Q: What does DFT-PBEsol give for rhombohedral Ca₂CdMgO₄ (No. 160)?
A: The mh* (harmonic average over directions) is 1.067 m₀.

Q: What does PET-MAD-S 1.6 (machine-learned potential) give for orthorhombic AuW₅ (No. 65)?
A: The B0 is 260 GPa.

Q: What does PET-OMat-S (machine-learned potential) give for orthorhombic W₅Ta₃ (No. 65)?
A: The G_VRH is 84.96 GPa, the modulus of elasticity (Hill average) is 229.2 GPa, the νH is 0.349, the speed of sound (longitudinal, polycrystalline) is 4.505 km/s, the shear sound speed (polycrystalline) is 2.171 km/s and the Debye temperature from elastic constants is 283.5 K.

Task: estimate the DFT-PBEsol result for cubic trisodium antimonide (-0.5% uniaxial deformation along [001]).
Answer: mean atomic volume 25.7 Å³ per atom
When unstrained Na3Sb (P63/mmc) is measured, the volume is 29.48 Å³/atom (diffraction).

Q: What does r2SCAN+D3(BJ) give for GaAl3PAs3 (Cm) (-1.5% biaxial strain in the (010) plane)?
A: The mean atomic volume is 21.5 Å³ per atom.

Q: What does r2SCAN+SOC give for TaAuAl (P4/nmm)?
A: The formation enthalpy is -0.27 eV atom⁻¹.

Q: What does DFT-r2SCAN give for tetragonal Zn₂Ca₃Ba (No. 99) (with the lattice vectors of BaSr₃Zn₂)?
A: The calculated band-gap energy is 0.00 eV.

Q: What does DFT-PBEsol give for tetragonal WHfGe₂Si₂ (No. 99)?
A: The formation enthalpy is -0.33 eV atom⁻¹.

Task: estimate the DFT-PBEsol result for trigonal K₃H₂F (No. 164).
Answer: formation enthalpy -1.05 eV atom⁻¹

Q: What does DFT-r2SCAN give for tetragonal tin(II) oxide (remark: doubtful: the gap is so narrow that the bands may be crossed or inverted)?
A: The calculated direct band gap is 2.252 eV.
In experiments on it, the smallest direct gap is 2.27 eV.

Task: estimate the DFT-PBEsol result for rhombohedral Mg₂Zn₂SeTe₃ (No. 160).
Answer: mh* (harmonic average over directions) 0.264 m₀, G_VRH 16.93 GPa, modulus of elasticity (Hill average) 45.12 GPa, elastic stiffness c11 73.57 GPa and elastic stiffness c12 32.82 GPa

Q: What does rev-vdW-DF2 give for Ga2Te3 (I41md) (+1.5% biaxial strain in the (001) plane)?
A: The mean atomic volume is 36.6 Å³ per atom.